[r²SCANh] monoclinic MnZnSi2O6 in C2/c, #15: calculated smallest direct band-gap energy E_g,dir = 3.46 eV, ρ_calc = 3.95 g/cm3, decomposition energy (negative if stable) = 12 meV atom⁻¹
[HSE06] Sr5Si2N6 in C2/c: calculated smallest direct band-gap energy E_g,dir = 2.67 eV, calculated band gap in the presence of spin-orbit coupling = 2.52 eV, ρ_calc = 4.48 g/cm3, decomposition energy (negative if stable) = -63 meV atom⁻¹
[r²SCANh] cubic Ga4As3P in P-43m, #215: calculated smallest direct band-gap energy E_g,dir = 1.81 eV, calculated band gap in the presence of spin-orbit coupling = 1.72 eV, ρ_calc = 5.06 g/cm3, decomposition energy (negative if stable) = 7 meV atom⁻¹ [experiment: Ga4As3P (alloy, F-43m): band gap = 1.72 eV (film, photoluminescence)]
[HSE06] Ag2SnSe2S in Cmc21: calculated smallest direct band-gap energy E_g,dir = 0.88 eV
[HSE06] LiNbO3-type magnesium metastannate: calculated smallest direct band-gap energy E_g,dir = 4.32 eV
[HSE06] tetragonal ZrMgN2 in I4_1/amd, #141: calculated smallest direct band-gap energy E_g,dir = 1.58 eV, calculated band gap in the presence of spin-orbit coupling = 1.56 eV
[HSE06] tetragonal cesium tetraperoxotantalate in I-42m, #121: calculated smallest direct band-gap energy E_g,dir = 5.63 eV
[r²SCAN] Zn2In2O5 in R3m: calculated smallest direct band-gap energy E_g,dir = 1.31 eV
[r²SCANh] CaAg2Se2 in P-3m1: calculated smallest direct band-gap energy E_g,dir = 1.60 eV, ρ_calc = 5.93 g/cm3, decomposition energy (negative if stable) = 5 meV atom⁻¹
[HSE06] monoclinic Zn2Cd2TeSe3 in C2, #5: calculated smallest direct band-gap energy E_g,dir = 1.70 eV, ρ_calc = 5.47 g/cm3, decomposition energy (negative if stable) = 27 meV atom⁻¹
[HSE06] Ba3SiO in Pnma: calculated smallest direct band-gap energy E_g,dir = 0.67 eV
[HSE06] hexagonal TlCsO2 in P6_3/mmc, #194: calculated smallest direct band-gap energy E_g,dir = 2.29 eV